First-principles data

tetragonal PrCuAl3 (space group I4mm), applied [110]–[001] shear of +2.25% by CHGNet 0.3.0 (machine-learned potential) => strain energy E_s 0.520 meV/atom, tangential stress 0.405 GPa
titanium mononitride by LDA => volume 9.1 Å³ per atom [observed: volume 9.49 Å³/atom (diffraction)]
orthorhombic MgHf2O5 (space group Cmcm) by GGA-PBE => formation energy -3.35 eV/atom
cubic scandium mononitride, ε_biax = +1.2% in the (001) plane by r2SCANh => calculated band gap 0.91 eV [observed: unstrained ScN (Fm-3m): band gap 0.9 eV]
monoclinic ordered Ta0.5Nb0.5O2 (space group P21/c), -3% uniaxial strain parallel to [100] by r²SCAN => volume 11.7 Å³ per atom
tetragonal perovskite lead titanium oxide, (110) biaxial strain, ε_∥ = +2%, ε_⊥ = 0 by GGA-PBE (remark: doubtful: it relaxed to a cell whose proportions differ from the given one's by over 8%) => m_e* 1.07 m₀
alpha-sodium molybdate, ε_biax = +1.5% in the (111) plane by GGA-PBE => volume 14.2 Å³ per atom [observed: unstrained Na2MoO4 (Fd-3m): volume 13.50 Å³/atom (298 K, diffraction)]
monoclinic Sr3MnO4F (space group Cc) by PBE+U => volume 15.4 Å³ per atom
orthorhombic SnGe2SiO8 (space group Cmm2) by revPBE => m_e* 0.26 m₀
trigonal Ag2MnSiO4 (space group P-3m1), ε_biax = +3% in the (0001) plane by PBE+D3(BJ) => magnetic moment per atom 0.34 Bohr magnetons per atom
ε-Ag3Sn (space group Pmmn), +4.5% biaxial strain in the (010) plane by GGA-PBEsol => d_max from Sn to its first coordination shell 3.085 Å, (010) out-of-plane strain -3.593 %
monoclinic WCr3O12 (space group Pm) by rev-vdW-DF2 => m_e* 1.72 m₀
tetragonal BST50 (space group P4mm), -0.8% uniaxial strain parallel to [110] by revPBE => calculated band gap 1.85 eV [observed: Ba0.5Sr0.5TiO3 (alloy, Pm-3m): optical gap 3.96 eV (film)]
Ba2ZrPbO6 (space group Fm-3m) by r2SCAN+rVV10 => m_e* 0.37 m₀
4H-SiC (space group P63mc), -0.8% biaxial strain in the (0001) plane by PBEsol+D3(BJ) => calculated band gap 2.04 eV [observed: unstrained SiC (4H, P63mc): band gap 3.1 eV (298 K)]
rhombohedral GaAl3As3Bi (space group R3m) by r²SCAN => B_0 64 GPa
orthorhombic Hg2ZnSeTe2 (space group Imm2) by PET-OMat-S (machine-learned potential) => formation energy -0.28 eV/atom
monoclinic CdSnGe2O7 (space group C2), ε_biax = -2.4% in the (001) plane by r²SCAN => d_max from Sn to its first coordination shell 2.092 Å, (001) out-of-plane strain 2.484 %
Pb2CGe (space group P3m1), at 4 GPa by rev-vdW-DF2 => ΔV/V_0 -6.706 %
rhombohedral B6N5As (space group R32), at 4.5 GPa by GW (G₀W₀@PBE) => calculated minimum direct energy gap 2.533 eV
Cd4SSe2Te (space group Cm) by r²SCAN => formation energy -0.70 eV/atom
triclinic ScInSnSiO7 (space group P1) by MACE-MPA-0 (machine-learned potential) => B_0 105 GPa
trigonal W3MoS7Se (space group P3m1), ε_biax = -1% in the (0001) plane by MACE-MPA-0+D3(BJ) (machine-learned potential) => strain energy E_s 3.661 meV/atom, mean in-plane stress (negative in compression) -3.272 GPa
tetragonal CaMnAsBi (space group I4/mmm) by LDA => magnetic moment per atom 0.00 Bohr magnetons per atom